Calculated properties

- Li3W2N5 in I41, tetragonal: DFT-r2SCAN ΔEf -0.7 eV atom⁻¹
- Mg3InV16O36 in P1, triclinic: DFT-HSE06 ΔEf -2.6 eV atom⁻¹
- CaMn3(P2O7)2 in P21/c, monoclinic: DFT-r2SCAN ΔEf -2.5 eV atom⁻¹
- W(N3)6 in P-3, trigonal: r2SCAN+rVV10 ΔEf 0.6 eV atom⁻¹
- Li2BaSe2 in I4/mmm: DFT-r2SCAN ΔEf -1.8 eV atom⁻¹
- CuZn2GaTe4 in I-42m: DFT-r2SCAN ΔEf -0.5 eV atom⁻¹
- Cu3TaTeSe2S in Cm: HSE06+D3 ΔEf -0.5 eV atom⁻¹
- Mn3GaN in Pm-3m: DFT-r2SCAN ΔEf -0.4 eV atom⁻¹
- Ga7Al24AsN32 in Cm, monoclinic: r2SCANh ΔEf -1.3 eV atom⁻¹
- Fe4Co5 in I4/mmm, tetragonal: r2SCAN+rVV10 ΔEf -0.1 eV atom⁻¹
- NaCl-type ThN: DFT-PBEsol ΔEf -1.7 eV atom⁻¹; vs experimental value: formation enthalpy = -93.5 kcal/mol (single crystal, 298 K)
- beta-pyrochlore CsW2O6, non-spin-polarized: r2SCAN+rVV10 ΔEf -2.4 eV atom⁻¹
- LaAsS in Pnma, orthorhombic: DFT-r2SCAN ΔEf -1.9 eV atom⁻¹
- LaWO4 in P2/c, monoclinic: r2SCAN+U ΔEf -2.9 eV atom⁻¹
- Ho3AlN in Pm-3m: DFT-r2SCAN ΔEf -1.1 eV atom⁻¹
- Ni7PtSi8 in P-1, triclinic: revTPSS ΔEf -0.6 eV atom⁻¹
- CuZn2AlSe4 in I-42m, tetragonal: r2SCAN+rVV10 ΔEf -0.8 eV atom⁻¹
- CuIn3Sb2Te2 in P-4m2, tetragonal: r2SCANh ΔEf -0.3 eV atom⁻¹
- ordered Ga1.5Al0.5O3 in R-3, rhombohedral: r2SCAN+rVV10 ΔEf -2.4 eV atom⁻¹
- ordered Mg7Ga0.5Al0.5 in P-6m2, hexagonal: DFT-r2SCAN ΔEf 0.0 eV atom⁻¹
- Y5Sb3 in P63/mcm: r2SCAN+rVV10 ΔEf -1.1 eV atom⁻¹; vs experimental value: formation enthalpy = -888.4 kJ/mol (powder, high-temperature direct synthesis calorimetry)
- ordered CaGa0.5Al0.5 in Cmcm, orthorhombic: DFT-r2SCAN ΔEf -0.4 eV atom⁻¹
- LiV54 in P4/mmm, tetragonal, non-spin-polarized: DFT-r2SCAN ΔEf 0.1 eV atom⁻¹
- spinel MgRh2O4: DFT-r2SCAN ΔEf -1.5 eV atom⁻¹
- GaCrO3 in R32, rhombohedral: DFT-r2SCAN ΔEf -2.2 eV atom⁻¹
- EuZnIn3 in I4mm, tetragonal: r2SCAN+rVV10 ΔEf -0.4 eV atom⁻¹
- Sc2Ni3Ga5 in Cmc21, orthorhombic: DFT-r2SCAN ΔEf -0.6 eV atom⁻¹
- cherepanovite (RhAs): DFT-r2SCAN ΔEf -0.5 eV atom⁻¹
- GeSiS3 in P21/c, monoclinic: r2SCAN+rVV10 ΔEf -0.5 eV atom⁻¹
- Lu2O2Se in P-3m1, trigonal: r2SCANh ΔEf -3.4 eV atom⁻¹
- GaSeCl in Pnnm, orthorhombic: r2SCAN+rVV10 ΔEf -1.0 eV atom⁻¹
- SrPdIn in Pnma, orthorhombic: DFT-PBEsol ΔEf -0.7 eV atom⁻¹